TiMgO3 (No. 12); SevenNet-0 (machine-learned potential); lowest optical phonon at the zone centre (negative if imaginary) 111.5 cm⁻¹
Co5MgO6 (No. 8); rigid-ion Morse (force field); bulk modulus 117 GPa
zinc-blende BP (F-43m), +0.75% biaxial strain in the (001) plane; GFN1-xTB (tight binding); volume 12.1 Å³ per atom; vs measured: unstrained BP (F-43m): volume = 11.77 Å³/atom (diffraction)
zinc-blende BiGa (No. 216); DFT (PBE); volume 33.4 Å³ per atom
Li5HfP3 (C2/c), -2.4% biaxial strain in the (001) plane; PBE0@PBE; calculated smallest direct gap 2.664 eV
rhombohedral GaLaO3, initial space group R3c; DFT (PBEsol); calculated band gap 3.32 eV; vs measured: GaLaO3 (Pnma): band gap = 4.4 eV
Al2PAs (No. 8), (001) biaxial strain, ε = -1.6%; DFT (PBE); hole mass (harmonic mean over directions) 0.299 m_e; energy relative to the unstrained cell 6.185 meV/atom; mean in-plane stress, positive in tension -2.814 GPa
In5PAs4 (No. 160); r²SCAN+D3(BJ) (remark: doubtful: it includes the strain energy of another functional's geometry); formation energy -0.36 eV per atom
LaLi3PSb (No. 156), at the lattice parameters of Li3LaPAs; SevenNet-0 (machine-learned potential); lowest optical phonon at the zone centre (negative if imaginary) 97.48 cm⁻¹
SnZrSr2O6 (No. 123); HSE06@PBE; calculated smallest direct gap 4.840 eV
NbInO2S2 (No. 4); DFT (PBE); calculated band gap 1.53 eV
MoSSe (No. 8), (100) biaxial strain, ε = +1.5%; DFT (PBEsol); calculated smallest direct gap 1.097 eV
NiCoZrSi2 (No. 119); DFT (PBE); magnetic moment 0.19 μB per atom
HfBa2O4 (No. 139); DFT (PBE) (remark: doubtful); shortest distance from Ba to its first shell of neighbours 2.693 Å
Ti2YKO6 (No. 38); RPBE; hole mass (harmonic mean over directions) 1.429 m_e
Co4S5F3 (No. 44); DFT (PBE); magnetic moment 0.46 μB per atom
NbMoS3Se (P3m1); DFT-LDA (remark: doubtful); density of states within about 0.4 eV of the Fermi level 0.373 states/eV per atom
ZnO, shear strain of +1.8% between the [0001] and [11-20] directions; DFT (PBE) (remark: doubtful); mean electronic relative permittivity 5.747; long-wavelength refractive index (mean over directions) 2.397; vs measured: unstrained ZnO (P63mc): refractive index = 2.1 (at 450 nm); unstrained ZnO (wurtzite, P63mc): electronic permittivity = 3.75
SnSi4Ge5 (No. 8), ε_[001] = -3%, uniaxial; GFN1-xTB (tight binding); volume 23.6 Å³ per atom
Nb2O5 (Pmm2); DFT (PBE); calculated band gap 1.25 eV; vs measured: Nb2O5 (phase not stated): band gap = 3.4 eV (n-type)
Ga4TeSe2S (P3m1); PBE+D3(BJ); calculated band gap 0.36 eV
Al3Ga3N3As2P (No. 157); DFT (PBEsol); lattice constant a 6.138 Å; lattice constant c 5.924 Å; density 4.407 g/cm³; mean distance to the nearest neighbour 2.051 Å; shortest distance from As to its first shell of neighbours 2.346 Å; longest distance from As to its first shell of neighbours 2.428 Å
beta′-AgMg; r2SCAN meta-GGA; formation energy -0.22 eV per atom; vs measured: formation enthalpy = -36.9 kJ/mol (at 273 K, by solution calorimetry)
ZrCdN2 (No. 166); HSE06@PBE; calculated band gap 2.72 eV
AuGaH4 (Cmmm); r²SCAN+rVV10; volume 11.2 Å³ per atom
SbBN2 (No. 187), at the lattice parameters of AlBN2; DFT-LDA; density of states within about 0.4 eV of the Fermi level 0.220 states/eV per atom
NbFeS4 (No. 187), FM state; DFT (PBE); magnetic moment 0.26 μB per atom
CoBa2O3 (No. 15); PBE+U; magnetic moment 0.00 μB per atom
TaSbO5 (No. 107); HSE06@PBE; calculated band gap 3.74 eV
VWSr2O6 (No. 225); r2SCAN meta-GGA; calculated gap between filled and empty bands at the mesh's k-points, which can be wider than the band gap (0 if under 0.1 eV) 0.16 eV
TiZrO4 (No. 31), (001) biaxial strain, ε = -0.5%; DFT (PBE) (remark: doubtful); electron effective mass 1.66 electron masses
Al6Ag3Fe2Ca (No. 191); DFT (PBE); volume 17.0 Å³ per atom